CaPtLi2 (space group P4/mmm, tetragonal) by HSE06 hybrid DFT -> lowest zone-center optical phonon frequency (negative if imaginary) -68.99 cm⁻¹
Na2H2SSe (space group Pm, monoclinic) by SevenNet-l3i5 (machine-learned potential) (remark: doubtful: it relaxed to a cell whose proportions differ from the given one's by over 8%) -> G_VRH 7.03 GPa, E_VRH 18.26 GPa, ν (Hill average) 0.298, speed of sound (longitudinal, polycrystalline) 3.275 km s⁻¹, transverse acoustic velocity v_T in polycrystalline form 1.756 km s⁻¹, θ_D^el 217.7 K
L12 NbRu3 (space group Pm-3m), +2% uniaxial strain along [001] by DFT-LDA -> mean density of states in a window of roughly ±0.2 eV centred on E_F 1.062 states/eV per atom, Fermi velocity averaged over the Fermi surface 4.989 10⁵ m/s, strain energy per atom 4.471 meV atom⁻¹, applied uniaxial stress (σ > 0 for tension) 5.253 GPa
V2GaC (space group R3m, rhombohedral) by r2SCAN meta-GGA -> mean density of states in a window of roughly ±0.2 eV centred on E_F 0.526 states/eV per atom, Fermi velocity averaged over the Fermi surface 3.263 10⁵ m/s, Drude plasma energy ħω_p averaged over directions 4.052 eV, ħω_p,ab 4.723 eV, free-carrier plasma energy in the c direction 2.154 eV, orientationally averaged ρλ figure of merit 12.20 10⁻¹⁶ Ω m²
c-Zr3N4, +0.5% biaxial strain in the (110) plane by DFT (PBEsol) -> theoretical lowest direct band-gap energy E_dir 0.712 eV [lab value: unstrained Zr3N4 (cubic Th3P4 type, I-43d): band gap 1.6 eV (direct; spectroscopy combined with theory, soft X-ray spectroscopy)]
w-BN (space group P63mc), +2.25% shear strain between [1-100] and [11-20] by DFT-LDA (remark: without LO-TO splitting) -> ω_max(Γ) 1139 cm⁻¹ [lab value: unstrained BN (hexagonal, P63/mmc): highest zone-centre phonon 1370 cm⁻¹ (Lorentz oscillator parameters from literature infrared data)]
FeRhNi (space group I4mm, tetragonal) by SevenNet-l3i5 (machine-learned potential) (remark: doubtful: it relaxed to a cell whose proportions differ from the given one's by over 8%) -> bulk modulus B 300 GPa
InMnVBr6 (space group P312, trigonal) by HSE06 hybrid DFT -> theoretical band-gap energy 0.00 eV
HfAg2Au (space group I4/mmm, tetragonal) by r2SCAN meta-GGA -> bulk modulus B 139 GPa
ZrTi3N2 (space group Imma, orthorhombic), at 8 GPa by HSE06 hybrid DFT -> lowest zone-center optical phonon frequency (negative if imaginary) 58.60 cm⁻¹
Al2InP3 (space group P6322), -2.4% biaxial strain in the (10-10) plane by GFN1-xTB (tight binding) (remark: without LO-TO splitting) -> ω_max(Γ) 324 cm⁻¹
NiPdIn4 (space group P4/mmm, tetragonal) by PET-OMat-S (machine-learned potential) (remark: without LO-TO splitting) -> ω_max(Γ) 171 cm⁻¹
NbVRh4Sn2 (space group Cmmm, orthorhombic) by HSE06 hybrid DFT (remark: not the ground state) -> theoretical band-gap energy 0.00 eV
tetragonal AgGaS2, +1.5% biaxial strain in the (110) plane by DD-r2SCANH -> theoretical lowest direct band-gap energy E_dir 2.526 eV [lab value: unstrained AgGaS2 (chalcopyrite, I-42d): band gap 2.55 eV]
epsilon-Bi2O3 (space group Pccn) by DFT-LDA (remark: doubtful: it includes the strain energy of another functional's geometry) -> ΔE_f -1.49 eV per atom [lab value: Bi2O3 (monoclinic, P21/c): formation enthalpy -574 kJ/mol (298 K)]
Hf2ZrSeTe5 (space group P3m1, trigonal), at 8 GPa by rVV10 -> lowest zone-center optical phonon frequency (negative if imaginary) 32.47 cm⁻¹
Li2CO3 (space group P63/mcm) by PET-MAD-S 1.6 (machine-learned potential) -> V/N 8.0 Å³/atom [lab value: Li2CO3 (C2/c): volume 9.74 Å³/atom (diffraction)]
BaRuTe (space group P-6m2) by HSE06 hybrid DFT (remark: doubtful) -> Fermi velocity averaged over the Fermi surface 3.518 10⁵ m/s
MoS3 (space group Imma, orthorhombic) by HSE06 hybrid DFT -> mean density of states in a window of roughly ±0.2 eV centred on E_F 0.531 states/eV per atom
FrKTiCl6 (space group F-43m, cubic) by DFT (PBEsol) (remark: doubtful) -> direction-averaged hole mass m_h (harmonic mean) 1.826 m_e
ScGaAl2N4 (space group Pm, monoclinic), -1.5% biaxial strain in the (100) plane by MGGAC -> theoretical lowest direct band-gap energy E_dir 4.225 eV
Cu2SnO2 (space group C2/c, monoclinic), on the lattice of Cu2PbO2 by r2SCAN meta-GGA -> lowest zone-center optical phonon frequency (negative if imaginary) 26.91 cm⁻¹
MgBeGe2P4 (space group I-4, tetragonal) by DFT (PBEsol) -> V/N 19.5 Å³/atom
scheelite-type CaWO4, +0.75% shear strain between [001] and [110] by DFT (PBEsol) -> static relative permittivity 11.5 [lab value: unstrained CaWO4 (I41/a): static permittivity 10.7 (powder, microwave permittivity measurement)]
NaLuPoTe (space group R-3m, rhombohedral) by HSE06 hybrid DFT -> theoretical band-gap energy 1.61 eV
Pt (space group Fm-3m, cubic), +1% uniaxial strain along [111] by SCAN+rVV10 -> theoretical band-gap energy 0.00 eV [lab value: unstrained Pt (Fm-3m): band gap 0 eV (a metal, no gap)]
Hg2Be3S3Te2 (space group R3m) by r2SCAN meta-GGA -> lowest zone-center optical phonon frequency (negative if imaginary) 15.66 cm⁻¹
Cd4HgSeTe4 (space group I-4), -1.2% uniaxial strain along [110] by r2SCAN0+SOC -> theoretical lowest direct band-gap energy E_dir 1.771 eV, strain energy per atom 0.531 meV atom⁻¹, applied uniaxial stress (σ > 0 for tension) -0.420 GPa
TaW2Mo (space group Imm2, orthorhombic) by r2SCAN meta-GGA (remark: doubtful: differences from other cells or methods may come from unequal k-meshes, smearings or other settings; without LO-TO splitting) -> ω_max(Γ) 250 cm⁻¹
AgPdH3 (space group P63/mmc, hexagonal) by DFT-LDA -> ΔE_f -0.02 eV per atom
In4SbPBi2 (space group I-4, tetragonal) by vdW-DF3-opt2 -> lowest zone-center optical phonon frequency (negative if imaginary) 27.84 cm⁻¹
LiYAuGa (space group F-43m, cubic) by DFT (PBEsol) -> stiffness matrix element C44 52.89 GPa, ν (Hill average) 0.306, speed of sound (longitudinal, polycrystalline) 4.069 km s⁻¹, transverse acoustic velocity v_T in polycrystalline form 2.151 km s⁻¹, θ_D^el 274.3 K